We ran hybrid DFT (HSE06) on potassium hexachloroniobate(V) (No. 216) (under biaxial strain of +2.4% in the (001) plane, other dimensions fixed) and found that its theoretical direct gap E_g,dir is 3.100 eV.

Experimentally, Cu2O (Pn-3m) has a volume of 12.97 Å³/atom (diffraction). When cuprite (cuprous oxide) is calculated with DFT (r2SCAN), the V/N is 12.9 A^3/atom.

We ran MACE-MPA-0 (machine-learned potential) on BaCaRu2O6 (P4/mmm) and found that its V/N is 12.8 A^3/atom.

When an ultrathin sheet of CrPb2Te6W is calculated with DFT (PBEsol), the workfunction is 4.82 eV.

We ran DFT (PBEsol) on InCuO (Aem2) (-0.5% uniaxial strain along [100]) and found that its cell length a is 10.40 Å, its lattice parameter b is 6.321 Å, its c-axis length is 6.020 Å, its D_calc is 6.523 g/cc, its nearest-neighbor distance averaged over all atoms is 1.986 Å and its shortest In–X distance (X in the first shell) is 2.102 Å.

When an ultrathin sheet of yttrium chloride (strained +1.5% along both in-plane axes) is calculated with DFT (PBEsol) (remark: doubtful), the hole conductivity effective mass (directional harmonic mean) is 1.519 m0.

We ran DFT (PBEsol) on CaGe2Ni2 (No. 139) and found that its E_form is -0.59 eV per atom.

Measurements on CaTiO3 (Pnma) find a band gap of 3.4 eV (n-type). We ran DFT (PBEsol) on cubic calcium titanate (No. 221) (P = 6 GPa) and found that its theoretical band gap E_g is 1.94 eV.